Simulation summary

- NiAs-type PtSb (space group P6_3/mmc), +1% (0001) biaxial strain: PET-OMAD-S (machine-learned potential) strain energy Es 2.390 meV per atom, mean in-plane normal stress in the tension-positive convention 1.862 GPa
- WMo3S8 (space group Pmm2): SevenNet-0+D3(BJ) (machine-learned potential) E_form -1.03 eV/atom
- PtPdSi2 (space group Pmc2_1): PW91 density of states N(E) averaged over approximately EF ± 0.2 eV 0.250 states/eV per atom
- MgO (space group P42/mnm): DFT-PBE cell volume per atom 12.7 Å3/atom [experimental value: MgO (Fm-3m): volume 9.35 Å³/atom (300 K, diffraction)]
- InGaSe2Te (space group R3m), at the lattice parameters of BiGaSe2Te: PBE+D3(BJ) density of states at the Fermi energy 0.340 states/eV per atom
- Si2GeC (space group P63mc), +4.5% biaxial strain in the (0001) plane, other dimensions held: DFT-PBE mean distance to the closest neighbouring atom 2.099 Å, minimum first-shell coordination distance d_min of Ge 2.337 Å, longest center-to-vertex distance in the Ge coordination polyhedron 2.432 Å
- GaAsP2, two-dimensional crystal, -0.75% uniaxial strain along the shortest lattice vector: DFT-PBE lattice constant a 3.666 Å, b lattice parameter 21.35 Å, mean distance to the closest neighbouring atom 2.344 Å, out-of-plane distance between the outermost atoms 5.253 Å, minimum first-shell coordination distance d_min of P 2.304 Å, longest center-to-vertex distance in the P coordination polyhedron 2.432 Å
- In3NSb2 (space group Immm), at 1.5 GPa: DFT (LDA) density of states N(E) averaged over approximately EF ± 0.2 eV 0.318 states/eV per atom
- ordered Mg0.75Zn0.25O (space group R-3m), -0.5% uniaxial deformation along [11-20]: DFT-PBE strain energy Es 0.199 meV per atom, uniaxial tensile stress (negative in compression) -1.288 GPa
- YSn2 (space group Fd-3m): MACE-MPA-0 (machine-learned potential) (remark: without LO-TO splitting) ω_max(Γ) 184 cm-1
- CeB6 (space group Pm-3m): DFT (LDA) Poisson's ratio (Voigt–Reuss–Hill average) 0.222, longitudinal acoustic velocity (polycrystalline average) 8.393 km s⁻¹, isotropic aggregate VS 5.018 km s⁻¹, Debye temperature ΘD from the average sound velocity 779.3 K [experimental value: Debye temperature 390 K]
- TaMoSn2S8 (space group Pmm2): PBE+D3(BJ) cell volume per atom 20.6 Å3/atom
- Al3As2Sb (space group P3m1), -1.5% uniaxial deformation along [0001]: DFT-PBEsol strain energy Es 2.003 meV per atom, uniaxial tensile stress (negative in compression) -1.679 GPa
- PtTe2 (space group P-3m1): r2SCAN+rVV10 (remark: doubtful) avg. Fermi velocity vF 5.433 10⁵ m/s
- AlSi2O6 (space group C222), -1% (001) biaxial strain: DFT-PBEsol longest center-to-vertex distance in the O coordination polyhedron 1.735 Å, strain perpendicular to the (001) plane 1.373 %
- sodium indate (space group R-3m): DFT-PBEsol (remark: doubtful) orientationally averaged effective hole mass (harmonic average) 1.442 m₀
- TiWO5 (space group Amm2): DFT-r2SCAN density of states N(E) averaged over approximately EF ± 0.2 eV 0.052 states/eV per atom
- ordered PbHf0.5Zr0.5O3 (space group R3m): HSE06@PBE calculated Eg^dir 4.499 eV
- wurtzite gallium arsenide (space group P6_3mc): PBE0@PBE calculated Eg^dir 1.872 eV [experimental value: GaAs (zincblende, F-43m): band gap 1.42 eV (297 K, earlier measurement quoted from literature)]
- In2GaSe2S2 (space group P3m1), at 8 GPa: r2SCAN+D3(BJ) lattice constant a 3.788 Å, unit-cell parameter c 12.49 Å, mass density 5.580 g/cm3, mean distance to the closest neighbouring atom 2.417 Å, minimum first-shell coordination distance d_min of In 2.465 Å, longest center-to-vertex distance in the In coordination polyhedron 2.705 Å
- molybdenum diselenide, two-dimensional crystal, +0.5% uniaxial strain along the shortest lattice vector: DFT-PBEsol electron affinity (EA) 3.80 eV
- IrAg2Ni (space group Pmm2), at 12 GPa: DFT-PBEsol cell volume per atom 13.6 Å3/atom
- ordered In0.5Al0.5Sb (space group P3m1), at the lattice parameters of GaAlSb2: WC calculated Eg 0.66 eV
- bismuth tungstate (space group Cmce): PET-OMat-S (machine-learned potential) cell volume per atom 14.1 Å3/atom [experimental value: Bi2WO6 (Pca21): volume 13.55 Å³/atom (diffraction)]